When BaYFe2O5 (Pmma) is calculated with r²SCAN+U, the maximum local magnetic moment is 3.73 Bohr magnetons, the saturation magnetization is 0.00 T and the energy by which FM order is favored over the best competing order is -169 meV per magnetic atom.

We ran r²SCAN+U on the nickel manganese fluoride NiMnF₆ (Fm-3m) and found that its maximum local magnetic moment is 2.58 Bohr magnetons, its saturation magnetization is 0.54 T and its energy by which FM order is favored over the best competing order is 31 meV per magnetic atom. In experiments on NiMnF6 (LiSbF6 type, R-3), the saturation moment per atom is 0.569 μB (4.2 K, magnetization vs 1/H).

We ran r²SCAN+rVV10 on the thallium copper iron selenide TlCuFe₂Se₄ (P4₁22) and found that its volume is 25.3 Å3/atom.

We ran HSE06+D3 on NaPbIF₂ (P2₁/m) and found that its E_form is -2.05 eV per atom.

When MnSiN₂ (Pna2₁) (start: HSE06) is calculated with DFT (HSE06), the HSE06 starting-point band gap for G0W0 is 3.87 eV.

We ran PBE on Se (R-3) and found that its E_form is 0.02 eV per atom. Experimentally, Se (P21/c) has a formation enthalpy of 2.151 kJ/mol (0 K, evaluated calorimetry).

We ran PBEsol on the cadmium manganese oxide Cd₂Mn₃O₈ (R-3m) and found that its magnetic moment per atom is 0.00 μB per atom.

We ran r2SCAN on the copper platinum oxide CuPt₅O₈ (P-4m2) (remark: the magnetic order is undecided) and found that its maximum local magnetic moment is 0.25 Bohr magnetons, its saturation magnetization is 0.06 T and its magnitude of the spin polarisation P at the Fermi energy is 39 %.

We ran r²SCAN+rVV10 on the rubidium silver iron chloride Rb₂AgFeCl₆ (R-3m) and found that its maximum local magnetic moment is 3.94 Bohr magnetons, its saturation magnetization is 0.00 T and its energy by which FM order is favored over the best competing order is -32 meV per magnetic atom.

We ran r²SCAN+rVV10 on the rubidium scandium iodide RbScI₃ (P6₃/mmc) and found that its density ρ is 4.43 g/cm³, its decomposition energy ΔEd (compound minus competing phases) is 10 meV/atom, its cohesive energy per atom is 3.35 eV per atom and its DOS(EF) is 0.41 per eV per atom.

We ran r2SCAN on Pd8Au (I4/mmm) and found that its E_form is -0.02 eV per atom.

We ran r²SCAN+rVV10 on the cesium rubidium bismuth chloride Cs₂RbBiCl₆ (Fm-3m) and found that its magnetic moment per atom is 0.00 μB per atom.

When the Pt-Al compound PtAl₃ (Cmcm) is calculated with a learned potential, on a structure that the potential relaxed and DFT didn't, the MLIP-relaxed volume (no DFT relaxation) is 16.74 Å3/atom, the energy of formation ΔEf from a machine-learned interatomic potential at the geometry optimized with that potential rather than DFT is -0.664 eV per atom and the MLIP energy above competing phases (MLIP-relaxed structure, no DFT relaxation) is 49 meV/atom.

When WTe2 (R3m) is calculated with HSE06, the calculated lowest direct bandgap is 1.45 eV.

We ran r2SCAN on the manganese cobalt arsenide Mn₅Co₃As₂ (P4₂/mmc) and found that its E_form is -0.27 eV per atom.

We ran r2SCAN on the iron palladium phosphide Fe₂PdP (I-42m) and found that its volume is 12.7 Å3/atom.